Task: estimate the optB86b-vdW result for ZrW2O8 (P213).
Answer: compression modulus 94 GPa
When it is measured, the bulk modulus is 72.5 GPa (cubic).

Q: What does rVV10 give for CeRu4Sb12 (Im-3)?
A: The compression modulus is 87 GPa.
As measured, CeRu4Sb12 (Im-3) has a bulk modulus of 96.6 GPa (filled skutterudite, single crystal, 4.2 K, ultrasonic phase comparison).

Q: What does vdW-DF2 give for strontianite (SrCO3) (Pnma)?
A: The compression modulus is 60 GPa.
When it is measured, the bulk modulus is 59 GPa (strontianite (aragonite type), single crystal, 298 K, adiabatic, aggregate from single-crystal stiffnesses, Brillouin spectroscopy).

Q: What does vdW-DF-cx, Reuss's bound, as under hydrostatic pressure give for Rb2CuCl4 (Cmce)?
A: The compression modulus is 15 GPa.

Q: What does RPA give for B2 RuAl (Pm-3m) (on the r2SCAN structure)?
A: The compression modulus is 207 GPa.
When RuAl (Pm-3m) is measured, the bulk modulus is 208 GPa (polycrystal, experimental column of Table 8).

Task: estimate the r2SCAN0 result for W.
Answer: compression modulus 347 GPa
Experiment gives W (Im-3m) a bulk modulus of 312 GPa.

Q: What does LDA give for cubic SnTe?
A: The compression modulus is 51 GPa.
In the lab, it shows a bulk modulus of 43.5 GPa (cubic, 300 K).

Task: estimate the revPBE result for antigorite (Mg48Si34O85(OH)62).
Answer: compression modulus 49 GPa

Task: estimate the r2SCAN+U, Reuss's bound at 300 K result for CuMnO2 (C2/m).
Answer: compression modulus 105 GPa
As measured, it has a bulk modulus of 116 GPa (monoclinic distorted delafossite, powder, synchrotron XRD in diamond anvil cell).

Q: What does BLYP give for alpha-Mn2SiO4?
A: The compression modulus is 107 GPa.
Experiment gives it a bulk modulus of 131 GPa (olivine).

Q: What does HSEsol give for W5B21 (P63/m)?
A: The compression modulus is 311 GPa.

Q: What does optB86b-vdW give for chalcopyrite CuGaS2 (I-42d)?
A: The compression modulus is 81 GPa.
In the lab, it shows a bulk modulus of 96 GPa.

Q: What does MS2 give for L12 ZrRh3 (Pm-3m)?
A: The compression modulus is 238 GPa.

Task: estimate the r2SCAN0 result for hexagonal La2O3 (P-3m1).
Answer: compression modulus 128 GPa
Experiment gives La2O3 (P-3m1) a bulk modulus of 113 GPa (powder, high-pressure equation of state).

Task: estimate the GGA-PBE result for zincblende CuI.
Answer: compression modulus 39 GPa
In the lab, it shows a bulk modulus of 35.5 GPa.

Task: estimate the PBE0 result for frankdicksonite (BaF2).
Answer: compression modulus 58 GPa
Experiment gives BaF2 (Fm-3m) a bulk modulus of 56.4 GPa (single crystal, 298 K, from single-crystal elastic constants).

Q: What does GGA-PBE give for YAG (Y3Al5O12)?
A: The compression modulus is 168 GPa.
Experiment gives Y3Al5O12 (Ia-3d) a bulk modulus of 180.3 GPa (garnet).

Q: What does r²SCAN give for sylvanite (AgAuTe4)?
A: The compression modulus is 31 GPa.
Experiment gives it a bulk modulus of 41.1 GPa (low-pressure monoclinic P2/c, single crystal, 300 K, high-pressure XRD).

Task: estimate the RPBE, Reuss's bound, as under hydrostatic pressure result for Ca5(PO4)3F (P63/m).
Answer: compression modulus 65 GPa
In the lab, it shows a bulk modulus of 94 GPa (fluorapatite, mineral, ultrasonic).

Q: What does LDA give for zircon-type YCrO4?
A: The compression modulus is 150 GPa.
As measured, it has a bulk modulus of 136 GPa (zircon, powder, 300 K, high-pressure XRD).

Q: What does LAK give for PtAs2 (Pa-3)?
A: The compression modulus is 128 GPa.
When it is measured, the bulk modulus is 224 GPa (cubic pyrite, powder, synchrotron X-ray diffraction in diamond anvil cell).

Q: What does r2SCAN, Reuss's bound at 300 K give for rhombohedral B4C (R-3m)?
A: The compression modulus is 225 GPa.
As measured, it has a bulk modulus of 234.9 GPa (ceramic, 298 K, ultrasonic).

Task: estimate the PBE+D3 result for CuSe3Br (Pmna).
Answer: compression modulus 24 GPa

Task: estimate the HSE06+D3 result for spinel Sn3N4.
Answer: compression modulus 210 GPa
In the lab, Sn3N4 (Fd-3m) shows a bulk modulus of 158 GPa (powder, high-pressure X-ray diffraction in argon).